Simulation summary

Calculations on AlB2PAs2 [Imm2] (+3.6% uniaxial strain along [010], other dimensions held) with mBJ yield a calculated smallest valence-to-conduction band gap at the same k-point of 1.856 eV.

With PBEsol, we obtain for Al2Co3W [#123] (ε_biax = +0.75% in the (001) plane) (remark: without LO-TO splitting) a maximum zone-center phonon frequency (no LO-TO splitting) of 391 cm^-1.

With rVV10, we obtain for ordered Sn0.5Ge0.5Se0.5S0.25Te0.25 [#6] a formation energy of -0.3 eV per atom.

With PBEsol, we obtain for Hg6STe5 [#21] a mean atomic volume of 33 Å^3/atom.

With optPBE-vdW, we obtain for GaCl2I [#12] (6 GPa) a calculated E_g of 2.6 eV.

With PET-OMAD-S (machine-learned potential), we obtain for V2NbC2 [#166] a formation energy of -0.5 eV per atom.

Calculations on Al4AsSb3 [Pmm2] with PET-OMat-S (machine-learned potential) yield a Debye temperature Θ_D from the average sound velocity of 297.9 K.

Calculations on ZrTa5 [#65] (with the lattice vectors of Ta5Nb) with r2SCAN (remark: without LO-TO splitting) yield a maximum zone-center phonon frequency (no LO-TO splitting) of 190 cm^-1.

Calculations on PbK2I4 [#12] with PBEsol yield a low-frequency dielectric constant of 11.

Calculations on HgPb4S5 [#166] with LDA (remark: doubtful: it includes the strain energy of another functional's geometry) yield a formation energy of -0.5 eV per atom.

Calculations on Ni2Nb [#63] (ε_biax = -0.8% in the (001) plane) with PBEsol yield a mean atomic volume of 13 Å^3/atom.

Calculations on Au2Pt3 [#164] (ε_biax = +1% in the (11-20) plane) with mBEEF yield a mean atomic volume of 16 Å^3/atom.

Calculations on CdSr2AsSb [#36] (+1.5% (010) biaxial strain, out-of-plane dimension fixed) with HSE06 yield a frequency of the lowest Γ-point optical mode (negative values denote imaginary frequencies) of 51.19 cm^-1.

Calculations on Ti4AuIn3 [P4/mmm] with optB88-vdW yield a mean atomic volume of 19 Å^3/atom.

Calculations on CoYSi [#129] with vdW-DF yield a magnetic moment per atom of 0.1 μB/atom.

With PET-OMAD-S (machine-learned potential), we obtain for AgAuRb2Te2 [#12] a frequency of the lowest Γ-point optical mode (negative values denote imaginary frequencies) of 15.36 cm^-1.

With MACE-MPA-0 (machine-learned potential), we obtain for In2Sb [P63/mmc] a mean atomic volume of 28 Å^3/atom.

Calculations on HgTe [F-43m] (-1% uniaxial strain along [111]) with HSEsol yield a mean atomic volume of 34 Å^3/atom. In experiments on unstrained HgTe (F-43m), the volume is 34.01 Å³/atom (diffraction).

With PBEsol, we obtain for Al2GaY [#123] a DOS near E_F (about ±0.2 eV) of 0.387 states/eV per atom, a G_Hill of 56.45 GPa, a Young's modulus (Voigt–Reuss–Hill average) of 136.4 GPa, a stiffness matrix element C11 of 159.7 GPa, a stiffness matrix element C12 of 47.44 GPa and a stiffness matrix element C13 of 38.37 GPa.

Calculations on Al2CaAs2 [#166] with LDA yield a mean atomic volume of 22 Å^3/atom.

With TASK, we obtain for Mg2Hg2S3Se [R3m] (-3% biaxial strain in the (11-20) plane) a calculated smallest valence-to-conduction band gap at the same k-point of 1.142 eV.

With LDA, we obtain for α-quartz GeO2 (ε_biax = +3% in the (0001) plane) a low-frequency dielectric constant of 6. Experiment gives unstrained GeO2 (P42/mnm) a static permittivity of 14.5 (single crystal, in the basal plane, infrared reflectance).

With revTPSS, we obtain for PbSn2In3Sb3 [#146] a DOS near E_F (about ±0.4 eV) of 0.394 states/eV per atom.

With rev-vdW-DF2, we obtain for 1T-PdSe2 a DOS near E_F (about ±0.2 eV) of 0.423 states/eV per atom.

Calculations on LaSi2NbO8 [#82] with DSH+SOC yield a calculated E_g of 4.9 eV.

Calculations on Hg5Cd2Te7 [#160] with LDA (remark: doubtful: it includes the strain energy of another functional's geometry) yield a formation energy of -0.2 eV per atom.

With r2SCAN, we obtain for CdBeSr4P2As2 [#6] a mean atomic volume of 28 Å^3/atom.

With r2SCAN+D3(BJ)-ATM, we obtain for Al3Cu6SrBa2 [#12] a mean atomic volume of 22 Å^3/atom.

Calculations on SnInNi6 [#187] with PBEsol yield a bulk modulus B of 184 GPa.

With PBEsol, we obtain for TaNbWMo [I4/mmm] a mean atomic volume of 16 Å^3/atom.

Calculations on Ta4CN [#119] with PBEsol yield a frequency of the lowest Γ-point optical mode (negative values denote imaginary frequencies) of 125.4 cm^-1.

With r2SCAN+rVV10, we obtain for SnCu2Ti [#123] (with the lattice vectors of TiCu2Ge) a calculated E_g of 0.0 eV.